First-principles data

| compound | space group | case | functional | remark | result | measured |
|---|---|---|---|---|---|---|
| tetragonal Pd₂Si₂Y | I4/mmm, #139 | - | r2SCAN | - | a 4.135 Å; unit cell dimension c 9.926 Å | a = 4.128, c = 9.857 Å (powder, X-ray diffraction) |
| electron-impact dissociative attachment of ReF₂ gas forming ReF and F⁻ | - | - | PBE0-D3(BJ)//ωB97X-D3(BJ) | not checked against measurements; a ground state's spin is unsure | thermodynamic energy threshold E_thr at 0 K 2.23 eV | - |
| NiSi | Pnma | (101) surface, outer planes as cut: Ni/Ni/Si/Si at depths of 0.0/0.1/0.2/0.8 Å, axes: 5.2 × 3.4 × 5.6 Å | r2SCAN+rVV10//rev-vdW-DF2 | not checked against measurements | surface energy per unit area 2.3 J/m2 | - |
| wurtzite GaN with silicon substituted on 18.8% of cation sites and a compensating cation-vacancy concentration of 6.25% of cation sites | - | fully relaxed, single Ga₃₆Si₉N₄₈ SQS | r2SCAN+rVV10 | - | effective CN of Ga 3.9; d_mean(Ga), bond length 1.935 Å; effective CN of Si 3.8; d_mean(Si), bond length 1.754 Å; effective CN of N 3.6; d_mean(N), bond length 1.882 Å | - |
| clean (110) surface of RuAl | - | As atom (in AsH; bonded to H, and to 2 Ru and Al of the surface) of reacted AsH3 (split into AsH (on Al and Ru) and 2 × H (on Ru)), adsorption density 1.00 nm⁻² | PBEsol ΔSCF on r2SCAN+rVV10 geometries | not checked against measurements; other products may be lower | As 3d5/2 CLS relative to As coordinated to 3 H in an isolated AsH₃ molecule, with the pre-adsorption surface work function added -3.49 eV | - |
| the transition state of the gas-phase ligand exchange RhCl(PF3)2 + Si2H6 → RhH(PF3)2 + SiH3SiH2Cl | - | singlet path | ωB97X-D3(BJ) | - | interatomic distance R(Rh-Cl) of the cleaving bond 2.35 Å; Rh–Cl Mayer BO (bond being broken) 0.58; interatomic distance R(Si-H) of the cleaving bond 2.71 Å; Si–H Mayer BO (bond being broken) 0.04; interatomic distance R(Rh-H) of the incipient bond 1.59 Å; MBO of the forming Rh–H bond 0.79 | - |
| dissociation of gaseous LaCl₃(AsH₃) into LaCl₃ and AsH₃ | - | - | B2GP-PLYP-D3(BJ)//ωB97X-D3(BJ) | not checked against measurements | D_0 0.75 eV | - |
| amorphous Si2N2O with 1.7 NH2, 3.4 OH and 3.4 NH per nm² | - | reaction O-H* + HfCl4 → O-HfCl3* + HCl, 1.18 nm² cell, gas at 10 Pa | transition-state theory on HSE06-D3(BJ)//r2SCAN+rVV10 | not checked against measurements; its edge-sharing tetrahedra may be unusually reactive; one patch of a glass that a learned potential made; the adsorbed by-product has given its proton to another atom; the slab has a lower form | −kB d ln k_des/d(1/T) of the gaseous product at 250 °C 0.59 eV; common logarithm of k_des in s⁻¹ for the volatile product at 250 °C 10.5 | - |
| gas-phase reaction Ti(NHMe)(NMe2)3 → TiH(NMe2)3 + HN=CH2 | - | - | transition-state theory on PBE0-D3(BJ) | not checked against measurements | log10(k∞/s⁻¹) at 200 °C -11.7; log10(k∞/s⁻¹) at 300 °C -7.4; log10(k∞/s⁻¹) at 400 °C -4.3 | - |
| pair of neutral Se and Br atoms in vacuum | - | lowest electronic state obtained, classical binary collision, repulsive part of the potential only, energy in the centre-of-mass frame | scalar-relativistic MP2 | not checked against measurements | MTCS at 100 eV 4.34 Å²; MTCS at 300 eV 2.64 Å²; MTCS at 1000 eV 1.43 Å² | - |
| pair of neutral Ti and Cd atoms in vacuum | - | lowest-energy state found, with respect to the isolated atoms | scalar-relativistic PBE0 | not checked against measurements | interaction energy at a separation of 1.3 Å 41.73 eV; interaction energy at a separation of 1.4 Å 28.69 eV; interaction energy at a separation of 1.5 Å 19.90 eV; interaction energy at a separation of 1.6 Å 13.67 eV; interaction energy at a separation of 1.8 Å 6.455 eV; interaction energy at a separation of 2 Å 2.906 eV | - |
| AlN | P63mc | wurtzite structure, in tension along [2-1-13], other stresses relaxed | RPBE | - | true tensile stress at 1% strain 2.83 GPa; true tensile stress at 2.5% strain 6.96 GPa; true tensile stress at 5% strain 13.5 GPa; true tensile stress at 7.5% strain 19.5 GPa; true tensile stress at 10% strain 24.9 GPa; true tensile stress at 12.5% strain 29.6 GPa | - |
| dipolar dissociation (DD) channel e⁻ + HfOI → I⁻ + [HfO]⁺ + e⁻ (gas phase) | - | - | CCSD(T)//ωB97X-D3(BJ) | not checked against measurements | thermodynamic energy threshold E_thr at 0 K 7.54 eV | - |
| H-terminated Si(100)-(2×1) (one H per dimer atom) | - | band of the skeletal bend at Si bonded to C, two O and Si (mixed with the skeletal bend at Si bonded to four Si; the higher in wavenumber of 2 such; one mode per cell) at the reacting site after the step Si-H* + Si(nPr)(OMe)3 → Si-Si(nPr)(OMe)2* + MeOH, 1.2 nm² supercell | r2SCAN+rVV10 | the product may have lower forms | band position (harmonic approximation) 422 cm-1; harmonic freq. (deuterated, H → D) 403 cm-1 | - |
| Mn atom dissolved interstitially in amorphous SiO₂ | - | averaged over the lowest-energy site in each cell | HSE06 on r2SCAN geometries | not checked against measurements; a learned potential made the glass | (2+/1+) level relative to the valence band maximum 3.98 eV; (1+/0) level relative to the valence band maximum 4.42 eV | - |
| H_i in amorphous Ga₂O₃ | - | simulation cell of 180 atoms, sample ID 7 | HSE06 + transition-state theory with r2SCAN prefactors | a learned potential made the glass; the activation energy is too high, to judge by measurements | Ea(D) of the defect (q = +1, 100–400 °C) 1.17 eV; log₁₀(D₀ / cm² s⁻¹) for charge state +1, 100–400 °C -2.0 | - |
| Co(0001) (clean surface) | - | bis(ethylcyclopentadienyl)ruthenium adsorbed on a full inhibitor layer of bis(dimethylamino)dimethylsilane (bound by SiMe2(NMe2)2 → SiC6H17N2* + ½ H2; 0.7 per nm²), A = 1.47 nm², P = 10 Pa | transition-state theory on rev-vdW-DF2//r2SCAN+rVV10 | not checked against measurements; the inhibitors move aside, over an unknown barrier; with estimated vibrations | log₁₀ of the equilibrium fractional surface coverage of the undissociated molecule at 250 °C, reactions excluded -8.0 | - |
| interstitial O in a stack with an a-HfO₂ dielectric and W(110) top and bottom electrodes | - | N = 8.8×10¹³ cm⁻², 1.2 Å from the electrode's outermost plane at interface 1 | LAK | one site in one model; includes a wider rearrangement of the stack; only its sign was checked against measurements | ΔSBH for electrons (positive = increase in effective work function) 0.03 eV | - |
| gas-phase dissociation ZrCl4(PMe3) → ZrCl4 + PMe3 | - | - | r2SCAN-D4//ωB97X-D3(BJ) | not checked against measurements | D_0 1.01 eV | - |
| SiClI2 adsorbed on Si-terminated tetragonal WSi2(112) | - | - | rev-vdW-DF2 | - | shortest adsorbate-surface Si-Si bond length 2.34 Å; internal Cl-Si bond length of the adsorbate 2.07 Å; internal Si-I bond length of the adsorbate 2.48 Å | - |
| non-crystalline InGaZnO₄ formed by cooling at 270 kelvin per picosecond | - | Ga atom (bonded to 5 O; to 4 O without the defect; 3.68 Å from the defect) at interstitial H (charge -1; as H on metal; nearest metals Zn at 1.7 Å, In at 1.8 Å, Zn at 2.9 Å, Ga at 3.2 Å and In at 3.4 Å) | LAK on r2SCAN geometries | such values missed their lab check; a learned potential made the glass; usually not the lowest form at this charge; includes a lasting rearrangement of the glass | ⁷¹Ga QCC (C_Q) 16.2 MHz | - |
| fifth transition state in the aqueous cleavage of the Hf-O bond of Hf(OH)3-OZr(OH)3 (a cluster model of doped or mixed HfO2) by H3PO4 | - | 3 further explicit waters, etchant at 1 mol/L, a path on which the metal first binds the new group; at this point: Hf-O breaks | B3LYP-D4/C-PCM | - | r(Hf–O_leaving) 3.024 Å; imaginary frequency magnitude 78 cm-1 | - |
| cubic Ta | Im3̄m, #229 | relaxed [100] tensile loading at a fixed hydrostatic pressure of 4 GPa, with the pressurized crystal as the stress and strain reference | r2SCAN | - | true tensile stress at 15% strain 14.5 GPa; true tensile stress at 16.5% strain 14.8 GPa; true tensile stress at 17.5% strain 14.7 GPa; true tensile stress at 18.1% strain 14.3 GPa; true tensile stress at 18.8% strain 13.8 GPa; true tensile stress at 20% strain 13.0 GPa | - |
| tetragonal (P42/nmc) ZrO2 with Gd on 6.25% of the cation sites and compensating vacancies on 1.56% of the O sites | - | clamped to the polar phase's (001) plane at 0% biaxial strain, in its own lowest orientation, one quasi-random Zr30Gd2O63 cell | r2SCAN+rVV10 | - | calculated density 6.154 g/cm^3; effective polar phonon frequency ω_eff 208 cm-1 | - |
| the gas-phase reaction CH3NCH2 → CH2NCH2 + H | - | - | PBE0-D3(BJ) | not checked against measurements | enthalpy change for the reaction at 298 K 349.1 kJ mol⁻¹; molar reaction entropy at 298 K, 1 bar 111 J/(mol K) | - |
| α-cristobalite SiO₂(101) slab with single (Q3) silanols at a coverage of 4.9 nm⁻² | - | C atom (in C3H9O3Si; bonded to 3 H and Si; one of 2 alike) of the adsorbed product of the step O-SiMe3* + O3 → O-SiMe2(OOOMe)* (earlier: SiMe3(NMe2) binds at O-H and loses NMe2 as HNMe2), adsorption density 0.61 nm⁻² | r2SCAN ΔSCF on r2SCAN+rVV10 geometries | its lab check passed, but had no case like this; the product may have lower forms | EB(C 1s) (adsorbate-free surface E_vac = 0, calibrated to one experimental line) 289.86 eV | - |
| surface reaction SiH₃F(ads) → SiH₂F(ads) + H(ads) on C49-TiSi₂(021) with Si termination (lattice parameters a < c < b) | - | - | RPBE//rev-vdW-DF2 | the reactant is unbound in this method, so this means little | activation energy (Ea) relative to the adsorbed reactant state 0.26 eV | - |
| supported W_3 cluster on bare c-TaN(100) with a distorted substrate | - | - | PBEsol | a soft, vacancy-free slab, unlike the real crystal; the same calculation in r2SCAN+rVV10 missed its lab check; reactions weren't searched for, so a lower one may exist | ΔE (surface-bond-breaking vs lowest-energy intact configuration) -0.63 eV | - |
| gaseous HfBr2⁻ | - | doublet, anion of: hafnium dibromide | ωB97X-D3(BJ) | - | Hirshfeld charge of the hafnium atom -0.25 e; Hirshfeld charge per Br atom -0.37 e; Hf Hirshfeld spin population 0.98; Hirshfeld atomic spin population of each Br 0.01 | - |
| amorphous Si₃N₄ film surface with NH₂ and NH site densities of 4.3 and 4.3 nm⁻², respectively | - | reaction [C2H3O2]* + Mo(NtBu)2(NMe2)2 → NMe2* + [C2H3O2]Mo(NtBu)2(NMe2) (Mo(NtBu)2(NMe2)2 = bis(tert-butylimido)bis(dimethylamido)molybdenum) at a full inhibitor layer of acetic acid (bound by AcOH + NH2* → C2H3O2* + NH3; 4.3 per nm²), 1.16 nm² surface unit cell | ωB97M-V//r2SCAN+rVV10 | not checked against measurements; an unconfirmed saddle; crowded by its periodic images; its edge-sharing tetrahedra may be unusually reactive; one patch of a glass that a learned potential made; other bonds change too; the slab has a lower form | barrier height measured from the adsorbed state 2.23 eV | - |
| α-SnO | P4/nmm | interstitial Fe, with the pure elements as reservoirs | rev-vdW-DF2 with HSE06 band edges | an unsure finite-size correction; a lower state may be missing; not checked against measurements | formation energy with the Fermi level at midgap 3.18 eV; favored charge state for the Fermi level at the gap center 1 e | - |
| Al/Ir-terminated IrAl(110): AlH₂(N(CH₃)₃)* -> AlH₂* + N(CH₃)₃* | - | - | RPBE//rev-vdW-DF2 | this method puts whole depositions too far uphill; a bond is so stretched that an adsorbate may be little more than its pieces | reaction energy for separately adsorbed reactants and products 0.31 eV | - |